At the mBEEF level, hexagonal diiron silicide (Fe2Si) (No. 189) (at 1.5 GPa) (remark: doubtful: it relaxed to a cell whose proportions differ from the given one's by over 8%) shows a magnetic moment per atom of 1.40 μ_B/atom.
According to PBEsol+SOC, monoclinic MnN2Se2 (No. 12) (spins up-up-down) has a magnetic moment per atom of 0.19 μ_B/atom.
According to GGA-PBEsol, orthorhombic CsUTiTe5 (No. 51) has a magnetic moment per atom of 0.23 μ_B/atom.
At the r²SCAN level, Ti2CrCoPt2Al2 (Pmmm) (+1.5% uniaxial strain along [100]) (remark: doubtful) shows a magnetic moment per atom of 0.13 μ_B/atom.
At the r2SCAN+rVV10 level, cubic CoRu2Sb (No. 225) shows a magnetic moment per atom of 0.59 μ_B/atom.
In experiments on Fe5Co4Ni (alloy, Im-3m), the saturation moment per atom is 2.126 μB (300 K, VSM saturation at room temperature). At the optPBE-vdW level, tetragonal Fe5Co4Ni (No. 83) shows a magnetic moment per atom of 2.08 μ_B/atom.
According to GGA-PBEsol, orthorhombic FeIr2Co (No. 59) (+2% biaxial strain in the (001) plane, other dimensions held) (remark: doubtful) has a magnetic moment per atom of 0.67 μ_B/atom.
At the HSE level, triclinic Fe10CoPd (No. 2) shows a magnetic moment per atom of 2.62 μ_B/atom.
At the HSE level, orthorhombic Ta2TiVO8 (No. 65) shows a magnetic moment per atom of 0.25 μ_B/atom.
According to GGA-PBEsol, MnPbSb2O8 (Cmmm) (on the lattice of MnSnSb2O8) has a magnetic moment per atom of 0.26 μ_B/atom.
At the HSEsol level, rhombohedral RbTmO2 (No. 166) shows a magnetic moment per atom of 0.50 μ_B/atom.
At the HSE12s level, rhombohedral EuNi4Sb2 (No. 166) shows a magnetic moment per atom of 1.45 μ_B/atom.
At the r²SCAN level, tetragonal Ag2MnGeO5 (No. 129) shows a magnetic moment per atom of 0.33 μ_B/atom.
According to GGA-PBEsol, Co3Ga (I4/mmm) (on the lattice of Rh3Ga) has a magnetic moment per atom of 1.11 μ_B/atom.
According to SCAN+rVV10, monoclinic C6H14Cl4CoSb2 (No. 14) has a magnetic moment per atom of 0.11 μ_B/atom.
At the r²SCAN level, trigonal SrRuTeO6 (No. 149) shows a magnetic moment per atom of 0.22 μ_B/atom.